Computed values

Bi<sub>3</sub>SbS<sub>6</sub> (Pmc2<sub>1</sub>) | r2SCAN+rVV10 | shear modulus μ: 16 GPa | E-modulus: 43 GPa
HfTa3C2 (P-3m1), (10-12) surface | r2SCAN meta-GGA | surface energy per unit area: 2.95 J m⁻²
CuNi3O6 (P-1), (-121) surface | r2SCAN meta-GGA | surface energy per unit area: 0.98 J m⁻²
cubic perovskite SrTaO<sub>3</sub> (Pm-3m), nitrogen at an interstitial site | r2SCAN meta-GGA (remark: sensitive to the k-mesh) | binding energy of a single interstitial N atom: 1.25 eV
SrZn(CO<sub>3</sub>)<sub>2</sub> (R-3) | r2SCAN+rVV10 | net magnetization: 0.00 μB/atom
Sr2Au6Ga3 (R-3c) | RPBE | RPBE-calculated adsorption energy E<sub>ads</sub> for CO: -0.19 eV
iron aluminum boride (Fe<sub>10</sub>AlB<sub>3</sub>) (Fm-3m) | r2SCAN meta-GGA | formation enthalpy: -0.12 eV/atom
cesium iron fluoride (CsFeF<sub>3</sub>) (C2/c) | r2SCAN+U | maximum local magnetic moment: 3.46 μB | volume magnetization μ<sub>0M</sub>: 0.19 T | magnetic energy difference ΔE = E<sub>other</sub> − E<sub>FM</sub> (lowest-energy other order): -18 meV per magnetic atom; vs expt.: CsFeF3 (6H, P63/mmc): saturation moment per atom 0.28 μB
thoreaulite (SnTa<sub>2</sub>O<sub>6</sub>), tin on the tantalum site | the study of a defect (r2SCAN, against HSE06's band edges, with one trapped carrier's self-interaction removed) | defect formation energy at mid-gap under the most favorable growth conditions: 0.39 eV | E<sub>form</sub> (lowest-energy defect site, midgap E<sub>F</sub>, growth conditions favouring the defect): 0.39 eV
hafnium tantalum germanide (Hf<sub>3</sub>Ta<sub>2</sub>Ge<sub>3</sub>) (P6<sub>3</sub>/mcm) | GGA-PBEsol | density: 13.10 g/cm^3 | signed distance to the hull of all other phases (positive above): 10 meV atom⁻¹ | N(E<sub>F</sub>): 0.58 per eV per atom
ordered In<sub>0.75</sub>Al<sub>0.25</sub>As (P-43m), silver at an interstitial site | the study of a defect (r2SCAN+rVV10, against HSE06's band edges) | defect formation energy at mid-gap under the most favorable growth conditions: 1.21 eV | interstitial formation energy at mid-gap (elemental reference): 1.21 eV
Lu15InV16O64 (I-4m2) | r2SCAN meta-GGA | density: 6.23 g/cm^3 | signed distance to the hull of all other phases (positive above): 4 meV atom⁻¹ | cohesive energy (E<sub>coh</sub>): 6.56 eV/atom
Al8Ge7SiO28 (P1) | HSE06 hybrid DFT | formation enthalpy: -2.44 eV/atom
MnB2O4 (P21/c), gap: HSE06, wavelength: 589, thickness: 500 | r2SCAN+U with independent particles and HSE06's gap, where absorption reaches 1 per μm | optical absorption edge taken at α = 1 μm⁻¹: 6.28 eV
Hf3SnO8 (P2) | r2SCAN+rVV10 | shear modulus μ: 80 GPa | E-modulus: 209 GPa
HfZr7Mo4O16(PO4)8 (P1) | HSE06 hybrid DFT | volume per atom: 15.8 Å3/atom
Ni21In2P6 (Fm-3m) | r2SCAN meta-GGA | formation enthalpy: -0.41 eV/atom
Hf-Nb-Mn compound Hf<sub>2</sub>NbMn<sub>3</sub> (Amm2) | r2SCAN meta-GGA (remark: the magnetic order is undecided) | net magnetization: 0.00 μB/atom
Ca-Au-Sn compound Ca<sub>3</sub>AuSn<sub>3</sub> (Imm2), neutral tin vacancy, tin chemical potential at its upper limit | r2SCAN meta-GGA | E<sub>form</sub>: 1.11 eV
Bi<sub>7</sub>AuAs<sub>8</sub>S<sub>24</sub> (P1) | HSE06 hybrid DFT | theoretical energy gap: 0.86 eV
Ca-Pd-Pt compound CaPd<sub>2</sub>Pt<sub>3</sub> (P6/mmm) | r2SCAN meta-GGA | shear modulus μ: 73 GPa | E-modulus: 191 GPa
La-Pd-Al compound La<sub>2</sub>Pd<sub>4</sub>Al<sub>3</sub> (C2/m), (40-1) surface | r2SCAN meta-GGA (remark: perhaps lowered by a distortion) | surface energy per unit area: 0.86 J m⁻²
InSbSe (Pm) | HSE06 hybrid DFT | theoretical minimum direct band gap: 1.67 eV
YRh5 (P6/mmm) | r2SCAN meta-GGA | density: 10.04 g/cm^3 | signed distance to the hull of all other phases (positive above): 79 meV atom⁻¹ | cohesive energy (E<sub>coh</sub>): 5.54 eV/atom | N(E<sub>F</sub>): 1.16 per eV per atom
NiGaO3 (P-1) | derived from the filling of voids (a learned potential's choice of filling) | gravimetric capacity when filled with Li: 74 mAh/g
Sc<sub>2</sub>AsSe (P6<sub>3</sub>/mmc) | GGA-PBEsol | shear modulus μ: 58 GPa | E-modulus: 144 GPa
Bi24CrSb7Te48 (Cm) | r2SCAN+rVV10 | formation enthalpy: -0.19 eV/atom
CsYCdSe3 (Cmcm) | HSE06 hybrid DFT | theoretical minimum direct band gap: 3.10 eV | theoretical fundamental gap including spin–orbit effects: 2.97 eV | density: 4.88 g/cm^3 | signed distance to the hull of all other phases (positive above): -5 meV atom⁻¹; vs expt.: optical gap 2.54 eV (for light along the 11.1 Å axis, at an unstated temperature, by optical absorption, on a single crystal), density 5.114 g/cm³ (orthorhombic, 153 K, calculated from X-ray cell)
ordered Cd<sub>0.8</sub>Zn<sub>0.2</sub>S (I-4) | HSE06 hybrid DFT | theoretical minimum direct band gap: 2.27 eV | theoretical fundamental gap including spin–orbit effects: 2.24 eV | density: 4.62 g/cm^3 | signed distance to the hull of all other phases (positive above): 7 meV atom⁻¹
insoluble anhydrite (CaSO<sub>4</sub>) | r2SCAN meta-GGA | volume per atom: 12.7 Å3/atom; vs expt.: volume 12.73 Å³/atom (diffraction)
La3Ga (Pm-3m) | r2SCAN meta-GGA | density: 6.73 g/cm^3 | signed distance to the hull of all other phases (positive above): 72 meV atom⁻¹ | cohesive energy (E<sub>coh</sub>): 3.97 eV/atom | N(E<sub>F</sub>): 1.44 per eV per atom
ordered Mg<sub>0.5</sub>Hg<sub>0.5</sub>SnAs<sub>2</sub>(100) surface (I-4) | RPBE (remark: relaxed again to a volume 9% larger than its try's) | RPBE-calculated adsorption energy E<sub>ads</sub> for CO: -0.26 eV